When Li2TaSbO6 (R3) (-1.2% biaxial strain in the (11-20) plane) is calculated with SevenNet-0 (machine-learned potential), the E_strained − E_unstrained is 2.863 meV per atom and the average in-plane stress (tensile positive) is -3.599 GPa.
When rhombohedral CaZnPt3O8 (R3m) is calculated with MACE-MPA-0 (machine-learned potential), the compression modulus is 120 GPa.
We ran PBE on rhombohedral GaAlO3 (R3c) ((0001) in-plane biaxial strain of +1%, no out-of-plane cell relaxation) and found that its electron band mass is 0.33 m_e.
When monoclinic Ni3Ag2CuSn2 (Pm) is calculated with PBEsol, the density of states within about 0.2 eV of the Fermi energy is 0.483 states/eV per atom.
When tetragonal ordered Ta0.5Nb0.5Ru (P4/mmm) (biaxial ε∥ = -1.5%, (100) plane) is calculated with PBEsol, the density of states within about 0.2 eV of the Fermi energy is 0.916 states/eV per atom and the average in-plane stress (tensile positive) is -6.071 GPa.
When cubic LuF3 (Pm-3m) is calculated with PBE, the density is 5.020 g/cm3, the average nearest-neighbour interatomic distance is 2.125 Å, the lattice parameter along the a axis is 4.249 Å and the mean Lu-site bond distance (CN = 6) is 2.125 Å. In experiments on LuF3 (orthorhombic, Pnma), the density is 8.3 g/cm³ (298 K).
When perovskite BaZrS3 (biaxial ε∥ = +2%, (100) plane) is calculated with HSE06@PBE, the calculated energy gap is 1.70 eV. Experiment gives unstrained BaZrS3 (Pnma) a band gap of 1.92 eV (single crystal, 295 K, band-to-band photoluminescence).
We ran PBE on tetragonal KNaTa2O6 (P4/mmm) and found that its lowest optical phonon frequency at Γ (imaginary shown as negative) is -50.24 cm^-1 and its average ε∞ is 5.347.
When L11 CoPt (R-3m) is calculated with r²SCAN, the density of states within about 0.2 eV of the Fermi energy is 0.899 states/eV per atom, the mean Fermi speed is 4.265 10⁵ m/s, the spin polarisation near the Fermi level is -62.82 % and the maximum local spin moment is 2.051 Bohr magnetons. Measurements on CoPt (CuAuI type, P4/mmm) find an ordered moment of 1.6 μB (for Co, atomically ordered).
When orthorhombic Ga2O3 (Pbcn) (biaxial ε∥ = +2.4%, (001) plane) is calculated with HSE06@PBE, the calculated energy gap is 3.59 eV. Measurements on unstrained Ga2O3 (phase not stated) find a band gap of 4.6 eV (probably optical gap).
When wurtzite MgTe is calculated with LDA, the electron band mass is 0.16 m_e.
We ran PBEsol on tetragonal HfSn3S8 (P4/mmm) (at 5 gigapascals) and found that its calculated energy gap is 0.00 eV.
When Ge2Si (I-4m2) (+2% biaxial strain in the (110) plane) is calculated with GLLB-SC, the electron band mass is 0.27 m_e.
We ran r2SCAN+D3(BJ) on CdInS2Br (C2/m) and found that its calculated lowest direct band-gap energy E_dir is 1.887 eV.
We ran PBEsol on alpha-cristobalite SiO2 (+2% [110] uniaxial strain) and found that its average volume per atom is 15.3 Å³/atom. As measured, unstrained SiO2 (P41212) has a volume of 14.36 Å³/atom (301 K, diffraction).
We ran optB86b-vdW on orthorhombic Cd2ZnTe3 (Imm2) and found that its average volume per atom is 32.9 Å³/atom.
When Pb2ZrHfO6 (P4/mmm) is calculated with mBJ, the calculated energy gap is 3.47 eV.
When AlNbO4 (Pbcn) is calculated with r2SCAN+D3(BJ)-ATM, the lowest optical phonon frequency at Γ (imaginary shown as negative) is 93.40 cm^-1, the average ε∞ is 5.015 and the long-wavelength index of refraction (isotropic average) is 2.239.
When hexagonal BP (P-6m2) is calculated with PBEsol, the formation energy per atom is 0.78 eV atom⁻¹. Measurements on BP (cubic, F-43m) find a formation enthalpy of -115.5 kJ/mol (298 K).
When RbKHgO2 (I4mm) (-2.4% uniaxial strain along [001]) is calculated with PET-OMAD-S+D3(BJ) (machine-learned potential), the E_strained − E_unstrained is 2.849 meV per atom and the uniaxial tensile stress (negative in compression) is -1.823 GPa.
When orthorhombic Zr3Ge3N8 (Imm2) (-1% [001] uniaxial strain) is calculated with PBEsol (remark: doubtful), the hole effective mass (harmonic mean over directions) is 2.849 m_e.
We ran vdW-DF2 on tetragonal PtHg2 (P4/mmm) and found that its density of states within about 0.2 eV of the Fermi energy is 0.308 states/eV per atom and its mean Fermi speed is 9.922 10⁵ m/s.
We ran LDA on orthorhombic GeBi2Se2Te2 (Imm2) (remark: doubtful: it includes the strain energy of another functional's geometry) and found that its formation energy per atom is -0.09 eV atom⁻¹.
When GeSiO4 (C2) (-1.5% uniaxial strain along [001]) is calculated with HSE06@PBE, the calculated lowest direct band-gap energy E_dir is 6.071 eV.
When HfZrO4 (P-4m2) (at 4 GPa) is calculated with r²SCAN, the calculated lowest direct band-gap energy E_dir is 4.956 eV.
We ran PBEsol on Mo4HgPb (C2/m) and found that its formation energy per atom is 0.38 eV atom⁻¹.
When tetragonal ordered GaP0.75As0.25 (I-42m) is calculated with PBEsol, the formation energy per atom is -0.38 eV atom⁻¹.
We ran PET-OMAD-S (machine-learned potential) on ZnZrH6 (R-3m) and found that its elastic stiffness constant C44 is 29.77 GPa, its Poisson's ratio (Hill) is 0.351, its isotropic aggregate VP is 5.242 km/s, its transverse elastic wave velocity in the polycrystal is 2.511 km/s and its θD from elastic constants is 447.3 K.
When 1H-CaAlSi (P-6m2) is calculated with PBE+rVV10L, the density of states within about 0.2 eV of the Fermi energy is 0.346 states/eV per atom and the mean Fermi speed is 6.538 10⁵ m/s.
We ran PBE on Ga5AlP6 (Cm) (+2.25% shear strain between [001] and [010]) (remark: doubtful) and found that its electron band mass is 0.22 m_e.
When trigonal Hf3Nb3Al2C4 (P-3m1) is calculated with PBE, the density of states within about 0.4 eV of the Fermi energy is 0.317 states/eV per atom.
We ran PET-OMAD-S (machine-learned potential) on orthorhombic YPdGa2 (Cmmm) and found that its average volume per atom is 19.0 Å³/atom.